boron monoarsenide (BAs) (R-3m) by HSE06 -> theoretical minimum direct band gap 2.870 eV [observed: BAs (F-43m): smallest direct gap 4.12 eV (298 K, ellipsometry)]
calcium dioxide (CaO$_2$) (Immm) by vdW-DF3-opt1 -> theoretical minimum direct band gap 2.351 eV
In$_2$O$_6$SiZn (R-3) by DD-RSH-CAM -> theoretical minimum direct band gap 4.797 eV
CdPS2Se (C2/m, No. 12) by HSE06+D3 -> theoretical minimum direct band gap 3.113 eV
S$_3$Se$_5$ (P1), at 6 GPa by HSE06+D3 -> theoretical minimum direct band gap 1.934 eV
MgTe$_6$Zn$_5$ (Pmm2) by RS-DDH -> theoretical minimum direct band gap 2.289 eV
AlIn$_6$P$_6$Sb (R3m) by PBEsol0 -> theoretical minimum direct band gap 0.874 eV
Mg2ZnC3N6 (C2/m) by HSEsol -> theoretical minimum direct band gap 4.607 eV
BeBrCl$_2$Cs (Cc), +2.4% uniaxial strain along [100] by r2SCANh -> theoretical minimum direct band gap 6.487 eV
AgOTeY (R-3m) by DSH+SOC -> theoretical minimum direct band gap 0.947 eV
ordered ZnSe$_{0.2}$Te$_{0.8}$ (I-4) by PBEsol -> theoretical minimum direct band gap 1.188 eV
ordered Ga$_{0.875}$Al$_{0.125}$S (P3m1) by GW (G0W0@HSE06) -> theoretical minimum direct band gap 3.438 eV
Cd$_4$S$_3$SeTe$_2$Zn$_2$ (C2), -1.5% biaxial strain in the (001) plane by HSE06 -> theoretical minimum direct band gap 1.526 eV, energy relative to the unstrained structure 2.264 meV/atom, ⟨σ$_∥$⟩ (tension positive) -0.908 GPa
2H β-gallium monoselenide by GLLB-SC -> theoretical minimum direct band gap 1.788 eV [observed: smallest direct gap 1.97 eV (powder, diffuse reflectance)]
O$_4$PbSr$_3$ (Amm2) by N12-SX -> theoretical minimum direct band gap 2.923 eV
Pb$_3$PtS$_7$Te (R3m) by evGW0@r2SCAN -> theoretical minimum direct band gap 1.302 eV